Computed values

Q: What does GGA-PBE give for AlSbO4 (space group C2221) (at 1.5 GPa)?
A: The volume is 16.4 Å³ per atom.

Q: What does GGA-PBE give for chalcopyrite CuGaSe2 (space group I-42d) (+3% biaxial strain in the (001) plane)?
A: The lattice constant a is 5.842 Å, the lattice constant c is 10.87 Å, the density is 5.212 g/cm³, the mean distance to the nearest neighbour is 2.466 Å, the shortest distance from Ga to its first shell of neighbours is 2.487 Å and the longest distance from Ga to its first shell of neighbours is 2.487 Å.
When unstrained CuGaSe2 (I-42d) is measured, a = 5.614 Å. When unstrained CuGaSe2 (chalcopyrite, I-42d) is measured, the density is 5.56 g/cm³.

Q: What does r²SCAN give for gray Se (at 1 GPa)?
A: The enthalpy relative to the C2/m structure is -194.3 meV/atom.

Task: estimate the GGA-PBEsol result for Li3LaBi2 (space group P-3m1) (+2% biaxial strain in the (0001) plane).
Answer: volume 24.3 Å³ per atom
When unstrained Li3LaBi2 (P-3m1) is measured, the volume is 24.06 Å³/atom (200 K, diffraction).

Q: What does GGA-PBE give for RbBi2 (space group Fd-3m) (on the lattice of CsBi2) (remark: doubtful: the k-mesh, or the interpolation on it, may be too coarse)?
A: The density of states within about 0.2 eV of the Fermi level is 0.670 states/eV per atom.

Q: What does r²SCAN give for Mo3 Nb2 (space group C2/m)?
A: The shortest distance from Mo to its first shell of neighbours is 2.743 Å and the longest distance from Mo to its first shell of neighbours is 2.789 Å.

Q: What does DFT-LDA give for Se2 W1 (space group Pa-3)?
A: The volume is 19.0 Å³ per atom.
When Se2 W1 (P63/mmc) is measured, the volume is 20.15 Å³/atom (diffraction).

Task: estimate the GGA-PBEsol result for Al1 Ti1 (space group P4/nmm) (-1.5% uniaxial strain along [100]).
Answer: volume 16.0 Å³ per atom

Q: What does r²SCAN give for chalcopyrite BeSiN2 (-1.2% uniaxial strain along [001])?
A: The energy relative to the unstrained cell is 1.179 meV/atom and the uniaxial stress, positive in tension is -3.864 GPa.

Task: estimate the r²SCAN result for Ge1 S1 Se1 Sn1 (space group R3m).
Answer: volume 24.7 Å³ per atom

Q: What does DFT-LDA give for Ba4 Se3 Te1 (space group Pm-3m)?
A: The lowest optical phonon at the zone centre (negative if imaginary) is 44.05 cm⁻¹.

Q: What does GGA-PBEsol give for Ga1 N4 Sc2 Y1 (space group C2/m) (-1.2% uniaxial strain along [001])?
A: The hole mass (harmonic mean over directions) is 0.248 m_e, the energy relative to the unstrained cell is 1.456 meV/atom and the uniaxial stress, positive in tension is -3.342 GPa.

Q: What does PBE0 give for Hf1 S1 Se1 (space group Cm)?
A: The computed smallest direct gap is 1.471 eV.

Task: estimate the GFN1-xTB (tight binding) result for TiMoS4 (space group Pm).
Answer: density of states within about 0.2 eV of the Fermi level 0.601 states/eV per atom, shear modulus (Hill average) 18.49 GPa, Young's modulus (Hill average) 49.40 GPa and Poisson's ratio (Hill average) 0.336

Task: estimate the GGA-PBEsol result for Be3InPAs2 (space group P-6m2).
Answer: computed band gap 0.00 eV

Q: What does GGA-PBEsol give for Hf2 O8 Ti1 Zr1 (space group Cm) (+3% uniaxial strain along [001])?
A: The volume is 13.4 Å³ per atom.

Task: estimate the TASK result for Ge1 O8 Si1 Sn2 (space group Cmm2).
Answer: hole mass (harmonic mean over directions) 1.435 m_e

Q: What does PET-OMat-S (machine-learned potential) give for Ge2 Hf1 Si2 Ti1 (space group F222)?
A: The volume is 16.2 Å³ per atom.

Task: estimate the r²SCAN result for CaCr4S8 (space group R-3m) (spins ferromagnetic).
Answer: largest spin moment on one atom 2.832 μB

Task: estimate the GFN1-xTB (tight binding) result for As3 In4 P1 (space group P-43m) (+0.8% uniaxial strain along [111]).
Answer: energy relative to the unstrained cell 0.297 meV/atom and uniaxial stress, positive in tension 0.459 GPa

Task: estimate the GGA-PBE result for Ge2 Hf1 O8 Zr1 (space group C222).
Answer: density 5.906 g/cm³, mean distance to the nearest neighbour 1.951 Å, lattice constant a 5.454 Å, lattice constant b 10.27 Å, lattice constant c 5.453 Å and mean distance from the Ge site to its 6 nearest neighbours 1.949 Å

Q: What does r²SCAN give for Al1 N5 Sc2 Y2 (space group R3m) (at 10 GPa)?
A: The computed band gap is 0.41 eV.

Q: What does GGA-PBE give for zincblende GaAs (space group F-43m) (-4.5% uniaxial strain along [111])?
A: The lowest optical phonon at the zone centre (negative if imaginary) is 254.9 cm⁻¹.

Q: What does GGA-PBEsol give for Mo1 N2 V1 (space group P4/mmm)?
A: The volume is 9.3 Å³ per atom.

Task: estimate the r²SCAN result for Al1 La2 O6 Ru1 (space group P4/mmm).
Answer: volume 11.6 Å³ per atom

Q: What does GGA-PBEsol give for MgZn3S3Se (space group P3m1)?
A: The volume is 20.8 Å³ per atom.

Task: estimate the GGA-PBE result for Ni1 Si1 V1 (space group F-43m).
Answer: density of states within about 0.2 eV of the Fermi level 1.327 states/eV per atom, mean Fermi velocity 1.348 10⁵ m/s, spin polarisation near the Fermi level 83.11 %, shear modulus (Hill average) 72.50 GPa, Young's modulus (Hill average) 190.1 GPa and elastic constant C11 242.3 GPa

Task: estimate the MACE-MPA-0 (machine-learned potential) result for Ba1 O6 Sr1 Ti2 (space group Pm) (+2.4% biaxial strain in the (100) plane).
Answer: energy relative to the unstrained cell 6.948 meV/atom and mean in-plane stress, positive in tension 3.338 GPa

Task: estimate the GGA-PBE result for O2 Sc2 Te1 (space group I4/mmm) (-1% uniaxial strain along [001]) (remark: doubtful: the gap is so narrow that the bands may be crossed or inverted).
Answer: computed band gap 0.11 eV

Q: What does PET-MAD-S 1.6+D3(BJ) (machine-learned potential) give for Ag6 Br1 Cl1 Cr2 O8 (space group P4mm) (-3% uniaxial strain along [100])?
A: The volume is 15.8 Å³ per atom.

Q: What does GGA-PBE give for rock-salt ScN (space group Fm-3m) (remark: without LO-TO splitting)?
A: The highest zone-center phonon frequency is 283 cm⁻¹.
When ScN (Fm-3m) is measured, the highest zone-centre phonon is 340.7 cm⁻¹ (film, spectroscopic ellipsometry).

Task: estimate the HSE result for Ag1 Cl3 Li2 (space group Immm) (+1.6% biaxial strain in the (100) plane).
Answer: computed smallest direct gap 5.170 eV